First-principles data

crystal  space group  case  theory  remark  result  experiment
Mg<sub>6</sub>HgSe<sub>3</sub>Te<sub>4</sub>  #160  -  MACE-MPA-0 (machine-learned potential)  -  single-crystal elastic constant C44 11.12 GPa; Poisson's ratio from the Hill-averaged bulk and shear moduli 0.344; longitudinal wave velocity of the polycrystalline aggregate 3.764 km s⁻¹; shear sound speed (polycrystalline) 1.836 km s⁻¹; elastic-constant Debye temperature T<sub>D</sub> 194.3 K  -
Sc4PAs3  Cmmm  +3% uniaxial strain along [010], other dimensions held  r²SCAN  -  lowest zone-center optical phonon frequency (negative if imaginary) 114.3 1/cm  -
TiInSeS  #160  using the ZrInSeS cell parameters  HSEsol  -  calculated band gap 0.00 eV  -
Sr<sub>2</sub>CuIrIn<sub>4</sub>  #38  -  r²SCAN  -  mean density of states in a window of roughly ±0.2 eV centred on E<sub>F</sub> 0.442 states/eV per atom  -
Pt<sub>5</sub>S<sub>3</sub>Se<sub>5</sub>Te<sub>2</sub>  #156  (0001) plane strained biaxially by -3%, remaining dimensions unchanged  r2SCAN+D3(BJ)  -  mean nearest-neighbour distance 2.475 angstrom; distance from platinum to the closest atom in its first coordination shell 2.409 angstrom; maximum distance from Pt to its first-shell neighbors 2.617 angstrom  -
Ta<sub>3</sub>B<sub>2</sub>  #127  -  GGA-PBEsol  -  ρ<sub>ab</sub> (phonon-limited, 300 K) 10.59 μΩ-cm; ρ<sub>ph</sub>(300 K) along c 6.257 μΩ-cm; λ<sub>e</sub>-ph 0.196; electronic MFP λ<sub>e</sub> (T = 300 K) 17.97 nm  -
BaCaPBr  #160  -  HSE06  -  calculated minimum direct band gap 2.253 eV  -
RbAuSe  #63  -  MACE-MPA-0 (machine-learned potential)  -  mean atomic volume 34.9 Å3/atom  volume 31.76 Å³/atom (diffraction)
elemental sodium  #229  biaxially strained by -0.75% in the (111) plane  rVV10  -  resistivity–mean free path product in the basal plane 13.45 10⁻¹⁶ Ω m²; c-axis resistivity–mean free path product 13.47 10⁻¹⁶ Ω m²; average in-plane stress (σ<sub>xx</sub> + σ<sub>yy</sub>)/2 (tensile > 0) -0.101 GPa  -
BaMo<sub>2</sub>O<sub>4</sub>  #141  using the CaMo<sub>2</sub>O<sub>4</sub> cell parameters  r2SCAN0  -  net magnetization 0.00 μB/atom  -
NbPtAl<sub>2</sub>  #123  -0.75% uniaxial deformation along [001]  GGA-PBEsol  without LO-TO splitting  highest-frequency Γ mode without LO–TO splitting 342 1/cm  -
MgSc2GeN4  I-42m  -  GGA-PBEsol  -  single-crystal elastic constant C13 129.9 GPa; single-crystal elastic constant C33 174.1 GPa; single-crystal elastic constant C44 71.09 GPa; Poisson's ratio from the Hill-averaged bulk and shear moduli 0.348; longitudinal wave velocity of the polycrystalline aggregate 7.415 km s⁻¹; shear sound speed (polycrystalline) 3.579 km s⁻¹  -
Lu<sub>2</sub>ScBiO<sub>6</sub>  #146  -  DSH  -  calculated band gap 4.83 eV  -
NaK<sub>3</sub>TiS<sub>4</sub>  #215  -  r²SCAN  -  calculated minimum direct band gap 2.277 eV  -
K<sub>2</sub>HgTe<sub>2</sub>  #139  -  HSE06  -  calculated band gap 2.18 eV  -
Sr<sub>2</sub>Zn<sub>2</sub>BiSbF<sub>2</sub>  #99  -  MS0  -  heat of formation -1.77 eV atom⁻¹  -